First-principles data

When AlGa₂P₃ (space group Cm) is calculated with PET-OMat-S (machine-learned potential), the cell volume per atom is 20.9 Å^3/atom.
We ran r²SCAN on a 2D sheet of PtSn₂S₄Se₂ (biaxially strained in plane by -1.6%) and found that its CBM depth below vacuum is 4.79 eV.
When AuPd (space group R-3m) (under uniaxial strain of +1.2% in the [1-100] direction) is calculated with PET-OMAD-S (machine-learned potential), the cell volume per atom is 15.7 Å^3/atom.
We ran PBE+D3(BJ) on alpha-cristobalite SiO₂ (under +2.25% shear between [001] and [100]) and found that its computed smallest valence-to-conduction band gap at the same k-point is 6.352 eV. As measured, unstrained SiO2 (P42/mnm) has an optical gap of 8.75 eV (single crystal, 290 K, optical absorption threshold).
When YScN₂ (space group P3m1) is calculated with WC, the me* is 0.68 m₀.
When VInO₄ (space group Cmcm) is calculated with PBE0, the computed bandgap is 5.41 eV.
When SnPbO₂Te (space group I4mm) is calculated with r²SCAN+rVV10, the DOS within ~0.2 eV of EF is 0.249 states/eV per atom.
When rhombohedral TiBaO₃ (under uniaxial strain of -3.6% in the [1-100] direction) is calculated with GLLB-SC, the computed bandgap is 4.47 eV. When TiBaO3 (P4mm) is measured, the band gap is 3.3 eV (n-type).
We ran HSE03 on a 2D sheet of GaS (lattice fixed to that of GaSe) and found that its computed bandgap is 2.00 eV.
We ran revTPSS on CdSnAs2 (space group P-4m2) and found that its relative energy E_rel (reference: I-42d structure) is 25.05 meV per atom.
When tetragonal BaFe2As2 (space group I4/mmm) is calculated with PBEsol, the cell volume per atom is 18.8 Å^3/atom. Experimentally, it has a volume of 20.43 Å³/atom (293 K, diffraction).
When AlScYLaO₆ (space group R3) (+1.6% (10-10) biaxial strain) is calculated with PBE (remark: doubtful), the directionally averaged hole effective mass (harmonic mean) is 1.792 m₀.